Simulation summary

ordered Mo$_{0.5}$W$_{0.5}$O$_{3}$ (space group P4mm) (-0.8% biaxial strain in the (001) plane) was studied in SevenNet-0 (machine-learned potential) (remark: without LO-TO splitting), where its top zone-centre optical mode equals 964 cm^-1.
Within optB88-vdW, rock-salt CTi (remark: without LO-TO splitting) is found to have a top zone-centre optical mode of 504 cm^-1.
PbSiO3 (space group Pm-3m) (+1.6% biaxial strain in the (111) plane) was studied in PBE (remark: without LO-TO splitting), where its top zone-centre optical mode equals 505 cm^-1.
In experiments on Nb2O5 (H, P2/m), the highest zone-centre phonon is 995 cm⁻¹ (298 K). Within PBE, Nb$_{2}$O$_{5}$ (space group Cmmm) (remark: doubtful; without LO-TO splitting) is found to have a top zone-centre optical mode of 782 cm^-1.
Within PET-OMAD-S (machine-learned potential), AlB2-type B$_{2}$Ti (remark: without LO-TO splitting) is found to have a top zone-centre optical mode of 886 cm^-1.
Ba2ZrSnO6 (space group Fm-3m) was studied in PBEsol (remark: without LO-TO splitting), where its top zone-centre optical mode equals 770 cm^-1.
Within MACE-MPA-0 (machine-learned potential), Ba2PbSnO6 (space group P4/mmm) (remark: without LO-TO splitting) is found to have a top zone-centre optical mode of 608 cm^-1.
Experiment gives GeO2 (P3221) a highest zone-centre phonon of 960 cm⁻¹ (Raman). Within PBEsol, alpha-quartz GeO$_{2}$ (remark: without LO-TO splitting) is found to have a top zone-centre optical mode of 903 cm^-1.